Computed values

crystal  symmetry  theory  T_c (iso. Eliashberg, r2SCAN) [K]  experimental value
BiSc3Te2  Immm  isotropic Eliashberg theory in r2SCAN  0.6  -
Zr4ZnGa3  Imm2  isotropic Eliashberg theory in r2SCAN  0.8  -
ZrSi2-type HfSi₂  -  isotropic Eliashberg theory in r2SCAN  0.0  -
Ge1 Pt1 Sm1  Pnma, #62  isotropic Eliashberg theory in r2SCAN  1.8  -
V2RhC  P63/mmc  isotropic Eliashberg theory in r2SCAN  1.0  -
Hf5 N5 O2  C2/m, #12  isotropic Eliashberg theory in r2SCAN  0.3  -
Cu5Zn2Ge  I4/mmm  isotropic Eliashberg theory in r2SCAN  0.0  -
N2 Sc3 Sn1  P6₃/mmc, #194  isotropic Eliashberg theory in r2SCAN  0.0  -
Pt3In7  Im-3m  isotropic Eliashberg theory in r2SCAN  0.0  -
Cu1 In2 Se4  Fd3̄m, #227  isotropic Eliashberg theory in r2SCAN  0.0  -
C2 Nb4 Sn1  Cmcm, #63  isotropic Eliashberg theory in r2SCAN  7.1  -
beta-WB  -  isotropic Eliashberg theory in r2SCAN  5.7  superconducting temperature 2.8 K (by magnetic measurements)
Ge1 Si1 Ta1  P3₂12, #153  isotropic Eliashberg theory in r2SCAN  4.6  -
Sn1 Zn1 Zr6  Pm3̄, #200  isotropic Eliashberg theory in r2SCAN  3.9  -
Pd1 Y1 Zn1  P6̄2m, #189  isotropic Eliashberg theory in r2SCAN  2.6  -
C1 Ti1 Zr1  Imma, #74  isotropic Eliashberg theory in r2SCAN  0.0  -
Ba1 Cu2 Ga1  R3̄m, #166  isotropic Eliashberg theory in r2SCAN  0.9  -
Ca3Sn5  Cmcm  isotropic Eliashberg theory in r2SCAN  0.9  -
NiPd2Te2  Ibam  isotropic Eliashberg theory in r2SCAN  0.1  -
B1 N1 Nb2  Cmcm, #63  isotropic Eliashberg theory in r2SCAN  3.4  -
As6 Rh7 Sc4  Im3̄m, #229  isotropic Eliashberg theory in r2SCAN  0.7  -
Ge4 La3 Ni4  Immm, #71  isotropic Eliashberg theory in r2SCAN  2.4  -
Ge4 Hf1 Sc1  Amm2, #38  isotropic Eliashberg theory in r2SCAN  0.0  -
C2 N1 Ti3  P3̄m1, #164  isotropic Eliashberg theory in r2SCAN  0.0  -
Hg1 Sb2  P3̄m1, #164  isotropic Eliashberg theory in r2SCAN  2.4  -
Au7 Ga4 Y3  C2/m, #12  isotropic Eliashberg theory in r2SCAN  2.2  -
Ge3 Na1 Pt1  I4mm, #107  isotropic Eliashberg theory in r2SCAN  4.9  -